We ran HSE06@PBE on 4H-SiC [P6₃mc] (under uniaxial strain of +1% in the [0001] direction) and found that its calculated band gap is 3.09 eV. Experimentally, unstrained SiC (4H polytype, P63mc) has a band gap of 3.26 eV. We ran r²SCAN on LuYIn₂O₆ [Imm2] and found that its calculated band gap is 2.66 eV. We ran PBE on PbGeSe₃ [P3m1] ((0001) in-plane biaxial strain of -1.5%) and found that its calculated band gap is 0.00 eV. When a sheet of LiF2 is calculated with HSEsol, the calculated band gap is 0.00 eV.